| crystal | space group | case | theory | remark | result | experimental value |
|---|---|---|---|---|---|---|
| orthorhombic PbHgZn$_{2}$Te$_{4}$ | Pmm2 | neutral $\mathrm{Pb_{i}}$, 32-atom supercell | HSE | - | computed widest gap near the Fermi level 1.119 eV; computed gap between filled and empty levels 1.119 eV | - |
| Rb3NaRu2O8 | P-3m1 | neutral Na interstitial, 28-atom cell | HSE | doubtful | computed widest gap near the Fermi level 0.710 eV | - |
| trigonal NaLi$_{2}$LaP$_{2}$ | P$\bar{3}$m1 | $\mathrm{Pd_{Li}}$, 1 of 18 replaced | HSE | - | computed widest gap near the Fermi level 1.077 eV; computed gap between filled and empty levels 0.000 eV | - |
| Hg2Zn3Te5 | Cm | neutral Te interstitial, 30-atom cell | HSE | - | computed widest gap near the Fermi level 0.802 eV; computed gap between filled and empty levels 0.802 eV | - |
| trigonal Na$_{3}$Ag$_{3}$Mn$_{3}$Te$_{5}$S | P3 | far configuration | r2SCANh | not the ground state | computed widest gap near the Fermi level 1.196 eV; computed gap between filled and empty levels 1.196 eV; net spin moment of the cell 30 μB; largest spin moment on one atom 4.553 μB | - |
| orthorhombic MgAl$_{2}$O$_{4}$ | Cmcm | $\mathrm{Na_{Al}}$, 1 of 12 replaced | GGA-PBEsol | - | computed widest gap near the Fermi level 4.914 eV; computed gap between filled and empty levels 0.000 eV | - |
| zircon-type ScVO4 | I41/amd | - | OFR2 | - | computed widest gap near the Fermi level 2.793 eV; computed gap between filled and empty levels 2.793 eV | optical gap 3.49 eV (77 K, lowest band of the luminescence excitation spectrum) |
| tetragonal Ca$_{2}$BeN$_{2}$ | I4/mmm | - | HSE | - | computed widest gap near the Fermi level 2.006 eV; computed gap between filled and empty levels 2.006 eV | - |
| monoclinic CaP$_{4}$ | P2$_{1}$/c | neutral $\mathrm{V_{P}}$ (3-fold site), 30-atom supercell | sX-LDA | - | computed widest gap near the Fermi level 0.694 eV; computed gap between filled and empty levels 0.694 eV; net spin moment of the cell 1 μB; largest spin moment on one atom 0.269 μB | - |
| orthorhombic Fr$_{4}$AuCl$_{3}$ | Cmmm | neutral $\mathrm{Fr_{i}}$, 32-atom supercell | HSE | doubtful: the moment doesn't fit the electron count, so bands are partly filled on this k-mesh | computed widest gap near the Fermi level 3.385 eV; computed gap between filled and empty levels 0.000 eV; net spin moment of the cell 0.500 μB; largest spin moment on one atom 0.032 μB | - |
| Mg2AsN3 | Cmc21 | Se substituting for N (next to 1 As), 1 in 24 | HSE | - | computed widest gap near the Fermi level 1.877 eV; computed gap between filled and empty levels 1.301 eV; net spin moment of the cell 1 μB; largest spin moment on one atom 0.285 μB | - |
| monoclinic Ag$_{2}$CdSnS$_{3}$Se | Cm | $\mathrm{Cl_{S}}$ (site 1 of 2), doped with 8.33% chlorine | r²SCAN | - | computed widest gap near the Fermi level 0.321 eV; computed gap between filled and empty levels 0.000 eV | - |
| CsClF2 | Pnnm | neutral F vacancy, 32-atom cell | GW (G0W0 from r2SCAN) | doubtful | computed widest gap near the Fermi level 5.777 eV | - |
| orthorhombic KNbO$_{3}$ | Amm2 | $\mathrm{Cl_{O}}$ (5-fold site), 1 of 24 replaced | HSE | - | computed widest gap near the Fermi level 2.758 eV; computed gap between filled and empty levels 0.000 eV | - |
| tetragonal MoOBr$_{4}$ | I4 | neutral $\mathrm{Br_{i}}$, 30-atom supercell | rVV10 | doubtful: the moment doesn't fit the electron count, so bands are partly filled on this k-mesh | computed widest gap near the Fermi level 0.411 eV; computed gap between filled and empty levels 0.000 eV | - |
| trigonal GaAl$_{5}$As$_{5}$Sb | P3m1 | $\mathrm{P_{Sb}}$, 1 of 4 replaced | HSE | - | computed widest gap near the Fermi level 1.365 eV; computed gap between filled and empty levels 1.365 eV | - |